Computed values

- tetragonal Ti8Ni2AgPd (I4/mmm, #139): GGA-PBEsol atomic volume 15 A^3/atom
- hexagonal SrI2 (strontium iodide) (P-62m, #189): MACE-MPA-0 (machine-learned potential) atomic volume 39 A^3/atom; vs experimental value: SrI2 (Pbca): volume = 41.45 Å³/atom (diffraction)
- Ag2S (Cmcm): r²SCAN atomic volume 20 A^3/atom; vs experimental value: Ag2S (P21/c): volume = 18.93 Å³/atom (diffraction)
- SrNi2Zn2 (Fmmm): BEEF-vdW atomic volume 18 A^3/atom
- hexagonal FeGeN2 (P6_3/mmc, #194): r²SCAN atomic volume 10 A^3/atom
- tetragonal BaBe2PAs (I4mm, #107): HSE atomic volume 19 A^3/atom
- HgIn2SnI4 (C2/m): r²SCAN+SOC atomic volume 38 A^3/atom
- Mg2Y2HgAu3 (I4mm): vdW-DF atomic volume 22 A^3/atom
- cubic Fr2RbBiF6 (Fm-3m, #225): N12 atomic volume 24 A^3/atom
- orthorhombic InAlB2SbP3 (Pmm2, #25): GGA-PBEsol atomic volume 18 A^3/atom
- orthorhombic LaSeCl (Pnma, #62): GGA-PBEsol atomic volume 24 A^3/atom
- monoclinic SrInS2Cl (C2/m, #12): PET-MAD-S 1.6 (machine-learned potential) atomic volume 28 A^3/atom
- Sn4Se3S3 (P2/m): DFT-LDA atomic volume 23 A^3/atom
- tetragonal TiCu4Al3 (P4/mmm, #123): r²SCAN atomic volume 13 A^3/atom
- orthorhombic AlB2N3 (Imm2, #44): PET-OMAD-S (machine-learned potential) atomic volume 7 A^3/atom
- trigonal ZrSn2S4Se2 (P3m1, #156), at 2 gigapascals: PET-OMat-S+D3(BJ) (machine-learned potential) atomic volume 22 A^3/atom
- monoclinic Mg2Te3O (P2_1, #4): r²SCAN atomic volume 28 A^3/atom
- Pb2HfSnO6 (Imm2): GGA-PBEsol atomic volume 15 A^3/atom
- orthorhombic Cs3TaTe2Po2 (Fmm2, #42): r²SCAN atomic volume 51 A^3/atom
- tetragonal PbSiO4 (I-4, #82): DFT-LDA (remark: doubtful: it relaxed to a cell whose proportions differ from the given one's by over 8%) atomic volume 17 A^3/atom
- monoclinic ordered Ba0.2Sr0.8O (C2/m, #12): r²SCAN atomic volume 18 A^3/atom
- GaBr2I (P-1): HSE06+D3 atomic volume 39 A^3/atom
- cubic IrRhCdPb (F-43m, #216): LDA+SOC atomic volume 17 A^3/atom
- tetragonal CoNiIr4 (P4/mmm, #123): r²SCAN+rVV10 atomic volume 13 A^3/atom
- orthorhombic Ta4Pd5Pt (Cmmm, #65): PET-OMat-S (machine-learned potential) atomic volume 16 A^3/atom
- ZrPt5As (P4/mmm): r²SCAN atomic volume 17 A^3/atom
- monoclinic Ca4PSbBr2 (P2/m, #10): PET-OMAD-S (machine-learned potential) atomic volume 28 A^3/atom
- Au3As (Pm-3m): r²SCAN atomic volume 29 A^3/atom
- tetragonal Mo3In (P4/mmm, #123): r²SCAN atomic volume 17 A^3/atom
- orthorhombic Sc2TiRu3Si3 (Amm2, #38): PET-MAD-S 1.6 (machine-learned potential) atomic volume 15 A^3/atom
- Ti4SiO (P2/m): MACE-MPA-0 (machine-learned potential) atomic volume 14 A^3/atom
- In3Al2As5 (R3m): GGA-PBEsol atomic volume 26 A^3/atom